DFT results

Crystal; Symmetry; Case; measured; Functional; Remark; Electron affinity [eV]
orthorhombic KCNS(010) slab; -; 16.4 Å film; -; DFT (PBEsol); -; 1.93
Te2As2Se; -; neutral Te-on-Se antisite in a sheet, 60-atom cell; -; DFT (r2SCAN); -; 4.06
ZrPtSSe₃; Pm; 2D form, 3 layers; -; r2SCAN+D3(BJ); doubtful; 4.84
low-temperature orthorhombic sodium cyanide(001) slab; Pmmn; 4.9 Å film; -; MS1; -; 1.86
Cu₂GeSSe₂(100) slab; Cmc2₁; 11.5 Å film; -; HSEsol+SOC; -; 4.08
YTlSeTe(112̄0) slab; P6̄m2; 10.5 Å film; -; DFT (PBEsol); -; 3.17
K₂NaBi(101̄0) slab; P6₃/mmc; 9.8 Å film; -; DFT (PBEsol); -; 2.42
SrCaAg2As2; P-3m1; (11-20) surface, 6.7 Å film; -; HISS; -; 3.70
CuBiSF₂(100) slab; Cmcm; 5.8 Å film; -; DFT (PBEsol); -; 4.08
Ba₂PbF₆(100) slab; Immm; 6.4 Å film; -; DFT (LDA); -; 0.93
ZnB2C8N8; P-3m1; sheet, 1 layer; -; r2SCAN+D4; -; 4.38
In₂SnS(110) slab; I4̄2d; 4.4 Å film; -; hybrid DFT (HSE06); -; 3.45
CsIF₆ (cesium hexafluoroiodate(V)); R3̄; (112̄0)-oriented surface, 8.1 Å film; -; DFT (r2SCAN); -; 3.06
Cr₂InCl₆(112̄0) slab; P3̄1m; 9.3 Å film; -; DFT (PBEsol); -; 5.24
BiSeI (bismuth selenoiodide); P2₁/m; 2D form, 3 layers; BiSeI (Pnma): electron affinity = 4.1 eV (film, UPS ionisation energy minus the measured optical gap); DFT (LDA); -; 4.96
Sn₂SSe₃; Pmn2₁; 2D form, 2 layers; -; HSEsol; doubtful; 5.14
InGaPSb; Cm; (010) surface, 10.6 Å film; -; MS-B86bl; -; 3.90
antifluorite Mg2Ge; Fm-3m; (110) surface, 11.2 Å film; -; DFT (r2SCAN); -; 3.56
Ga2AlAsSe3; Cm; (010) surface, 9.7 Å film; -; DFT (LDA); doubtful: the cell's symmetry or starting geometry may have kept it from a lower structure; 4.35
SnGe3S2Se2; R3m; (11-20) surface, 5.9 Å film; -; HSEsol; -; 4.05
BaV₂O₆ (barium metavanadate); C2/m; (010)-oriented surface, 5.6 Å film; -; DFT (r2SCAN); -; 3.82
SrZn₂As₂; -; (100) surface slab, about 8 Å thick (on the ordered crystal's own axes); -; DFT (LDA); -; 3.48
KHg₂AlS₄(010) slab; I222; 11.2 Å film; -; DFT (LDA); -; 4.49
RbSrCl₂Br(100) slab; P4/mbm; 11.4 Å film; -; WC; -; 2.31
CdTe (cadmium telluride); Pmmn; (100)-oriented surface, 11.5 Å film; CdTe (zinc blende, F-43m): electron affinity = 4.3 eV; DFT (r2SCAN); -; 3.91
Pb4SnSe4Te; R-3m; (11-20) surface, 8.7 Å film; -; DFT (r2SCAN); -; 3.53
InGaSb₂(010) slab; Pmn2₁; 18.0 Å film; -; hybrid DFT (HSE06); -; 3.90
SnTaNbO6; Cm; (010) surface, 7.7 Å film; -; DFT (r2SCAN); -; 3.47
RbKC2; Pnma; (010) surface, 14.3 Å film; -; DFT (r2SCAN); -; 0.47
RhPSe; P213; (110) surface, 8.2 Å film; -; LAK; -; 4.54
InAl₂P₂Sb(112̄0) slab; P3m1; 8.1 Å film; -; DFT (LDA); -; 4.32
UB2O6; -; Be substituting for B in a sheet, 1 in 6; -; N12; -; 7.93